Task: estimate the MS2 result for Cr3Si in Pm-3n.
Answer: stiffness matrix element C33 541 GPa, stiffness matrix element C44 146 GPa and stiffness matrix element C66 146 GPa
In the lab, it shows a C44 of 129 GPa.

Task: estimate the vdW-DF2 result for Na in No. 229.
Answer: stiffness matrix element C33 9.0 GPa, stiffness matrix element C44 6.1 GPa and stiffness matrix element C66 6.1 GPa
In experiments on it, the C44 is 4.2 GPa (300 K).

Q: What does DFT (LDA) give for skutterudite IrAs₃?
A: The stiffness matrix element C33 is 288 GPa, the stiffness matrix element C44 is 87.6 GPa and the stiffness matrix element C66 is 87.6 GPa.

Task: estimate the DFT-r2SCAN result for rhombohedral Bi2Se3 in R-3m.
Answer: stiffness matrix element C33 19.1 GPa and stiffness matrix element C44 8.8 GPa